{"formula": "rhombohedral perovskite LaAlO₃", "case": "+1% strain applied along the [0001] axis", "xc": "DFT (PBEsol)", "remark": "without LO-TO splitting", "maximum zone-center phonon frequency (no LO-TO splitting) [cm^-1]": 749}
{"formula": "PdFePtNi₉", "sg": "P4mm", "xc": "MACE-MPA-0 (machine-learned potential)", "remark": "without LO-TO splitting", "maximum zone-center phonon frequency (no LO-TO splitting) [cm^-1]": 250}
{"formula": "Hf₂ZrTiS₈", "sg": "P2/m", "case": "+4.5% strain applied along the [010] axis", "xc": "PET-OMat-S+D3(BJ) (machine-learned potential)", "remark": "without LO-TO splitting", "maximum zone-center phonon frequency (no LO-TO splitting) [cm^-1]": 344}
{"formula": "AgIn", "sg": "P4/mmm", "case": "(001) in-plane biaxial strain of +3.6%", "xc": "PET-OMat-S (machine-learned potential)", "remark": "without LO-TO splitting", "maximum zone-center phonon frequency (no LO-TO splitting) [cm^-1]": 106}
{"formula": "Mg₄AsCl₅", "sg": "P6̄2m", "xc": "SevenNet-l3i5 (machine-learned potential)", "remark": "without LO-TO splitting", "maximum zone-center phonon frequency (no LO-TO splitting) [cm^-1]": 325}
{"formula": "YbTe", "sg": "Fm3̄m", "xc": "r2SCAN meta-GGA", "remark": "without LO-TO splitting", "maximum zone-center phonon frequency (no LO-TO splitting) [cm^-1]": 117, "lab value": "zone-centre TO phonon 98 cm⁻¹ (IR)"}
{"formula": "CuPt-type InGaAs₂", "case": "(0001) in-plane biaxial strain of -0.5%", "xc": "PET-OMAD-S (machine-learned potential)", "remark": "without LO-TO splitting", "maximum zone-center phonon frequency (no LO-TO splitting) [cm^-1]": 241}
{"formula": "SiGe", "sg": "R3̄m", "case": "-1.5% (112̄0) biaxial strain, out-of-plane dimension fixed", "xc": "GFN1-xTB (tight binding)", "remark": "without LO-TO splitting", "maximum zone-center phonon frequency (no LO-TO splitting) [cm^-1]": 418, "lab value": "Si0.5Ge0.5 (diamond-type random alloy, Fd-3m): highest zone-centre phonon 490 cm⁻¹ (film, 300 K, Raman scattering)"}
{"formula": "In₄P₃As", "sg": "P3m1", "xc": "DFT (PBEsol)", "remark": "without LO-TO splitting", "maximum zone-center phonon frequency (no LO-TO splitting) [cm^-1]": 325}
{"formula": "α-cristobalite SiO2", "sg": "P41212", "xc": "DFT (PBE)", "remark": "without LO-TO splitting", "maximum zone-center phonon frequency (no LO-TO splitting) [cm^-1]": 1166, "lab value": "highest zone-centre phonon 1196 cm⁻¹ (powder, infrared spectroscopy)"}
{"formula": "WTa₇", "sg": "P2/m", "xc": "PET-OMat-S (machine-learned potential)", "remark": "without LO-TO splitting", "maximum zone-center phonon frequency (no LO-TO splitting) [cm^-1]": 154}
{"formula": "wurtzite GaAs", "sg": "P63mc", "case": "+3.6% uniaxial strain along [11-20]", "xc": "DFT (PBE)", "remark": "without LO-TO splitting", "maximum zone-center phonon frequency (no LO-TO splitting) [cm^-1]": 252, "lab value": "GaAs (P63mc): highest zone-centre phonon 267 cm⁻¹ (nanostructure, Raman scattering at room temperature)"}
{"formula": "SnCd₃Zn₂O₆", "sg": "P3m1", "xc": "MACE-MPA-0 (machine-learned potential)", "remark": "without LO-TO splitting", "maximum zone-center phonon frequency (no LO-TO splitting) [cm^-1]": 531}
{"formula": "Al2AsP", "sg": "P-4m2", "case": "+3% uniaxial strain along [001], other dimensions held", "xc": "PBE+D3(BJ)", "remark": "without LO-TO splitting", "maximum zone-center phonon frequency (no LO-TO splitting) [cm^-1]": 403}
{"formula": "MgZn3S4", "sg": "Pmm2", "xc": "DFT (PBE)", "remark": "without LO-TO splitting", "maximum zone-center phonon frequency (no LO-TO splitting) [cm^-1]": 359}
{"formula": "Fe₂Pd₃", "sg": "I4/mmm", "xc": "EAM (force field)", "remark": "doubtful: it relaxed to a cell whose proportions differ from the given one's by over 8%; without LO-TO splitting", "maximum zone-center phonon frequency (no LO-TO splitting) [cm^-1]": 233}
{"formula": "LaLuAl₂O₆", "sg": "P4/mmm", "xc": "SevenNet-0 (machine-learned potential)", "remark": "without LO-TO splitting", "maximum zone-center phonon frequency (no LO-TO splitting) [cm^-1]": 853}
{"formula": "PbTe", "case": "two-dimensional structure, in the SnTe lattice", "xc": "SevenNet-l3i5 (machine-learned potential)", "remark": "without LO-TO splitting", "maximum zone-center phonon frequency (no LO-TO splitting) [cm^-1]": 115}
{"formula": "TaHfC₂", "sg": "P6₃mc", "xc": "PET-MAD-S 1.6 (machine-learned potential)", "remark": "doubtful: it relaxed to a cell whose proportions differ from the given one's by over 8%; without LO-TO splitting", "maximum zone-center phonon frequency (no LO-TO splitting) [cm^-1]": 750}
{"formula": "LuGaSb", "sg": "Imma", "xc": "MACE-MPA-0 (machine-learned potential)", "remark": "doubtful: it relaxed to a cell whose proportions differ from the given one's by over 8%; without LO-TO splitting", "maximum zone-center phonon frequency (no LO-TO splitting) [cm^-1]": 265}
{"formula": "MoV₃O₈", "sg": "C2/m", "xc": "SevenNet-l3i5 (machine-learned potential)", "remark": "without LO-TO splitting", "maximum zone-center phonon frequency (no LO-TO splitting) [cm^-1]": 793}
{"formula": "Ge₂HfTiO₆", "sg": "Pmm2", "xc": "SevenNet-0 (machine-learned potential)", "remark": "without LO-TO splitting", "maximum zone-center phonon frequency (no LO-TO splitting) [cm^-1]": 878}
{"formula": "TaSiC₂", "sg": "P3m1", "xc": "SevenNet-l3i5 (machine-learned potential)", "remark": "without LO-TO splitting", "maximum zone-center phonon frequency (no LO-TO splitting) [cm^-1]": 836}
{"formula": "zinc-blende CdS", "sg": "F-43m", "xc": "DFT (PBEsol)", "remark": "without LO-TO splitting", "maximum zone-center phonon frequency (no LO-TO splitting) [cm^-1]": 232, "lab value": "CdS (F-43m): highest zone-centre phonon 246 cm⁻¹ (film, 4.1 nm, 100 K, in situ resonant Raman)"}
{"formula": "Tl₂SbBi", "sg": "P4/mmm", "case": "pressurized to 6 GPa", "xc": "PBE+D3(BJ)", "remark": "without LO-TO splitting", "maximum zone-center phonon frequency (no LO-TO splitting) [cm^-1]": 100}
{"formula": "PtS₂", "sg": "P3̄m1", "xc": "PBE+D3(BJ)", "remark": "without LO-TO splitting", "maximum zone-center phonon frequency (no LO-TO splitting) [cm^-1]": 330, "lab value": "PtS2 (P-3m1): highest zone-centre phonon 343 cm⁻¹ (film, Raman)"}
{"formula": "SiGe₇", "sg": "P4̄3m", "case": "(110) in-plane biaxial strain of -1%", "xc": "MACE-MPA-0 (machine-learned potential)", "remark": "without LO-TO splitting", "maximum zone-center phonon frequency (no LO-TO splitting) [cm^-1]": 353}
{"formula": "NiPd", "sg": "Pm3̄m", "xc": "DFT (PBEsol)", "remark": "without LO-TO splitting", "maximum zone-center phonon frequency (no LO-TO splitting) [cm^-1]": 227}
{"formula": "Hf₂TiVN₄", "sg": "P4mm", "xc": "PET-OMat-S (machine-learned potential)", "remark": "without LO-TO splitting", "maximum zone-center phonon frequency (no LO-TO splitting) [cm^-1]": 648}
{"formula": "GeSe", "case": "two-dimensional structure", "xc": "DFT (PBEsol)", "remark": "without LO-TO splitting", "maximum zone-center phonon frequency (no LO-TO splitting) [cm^-1]": 285}
{"formula": "SnSi₅", "sg": "P3m1", "case": "(0001) in-plane biaxial strain of +1.2%", "xc": "r2SCAN meta-GGA", "remark": "without LO-TO splitting", "maximum zone-center phonon frequency (no LO-TO splitting) [cm^-1]": 491}
{"formula": "4H-SiC", "sg": "P63mc", "case": "+3% uniaxial strain along [0001]", "xc": "r2SCAN meta-GGA", "remark": "without LO-TO splitting", "maximum zone-center phonon frequency (no LO-TO splitting) [cm^-1]": 880, "lab value": "unstrained SiC (3-layer polytype, F-43m): highest zone-centre phonon 795 cm⁻¹ (Raman)"}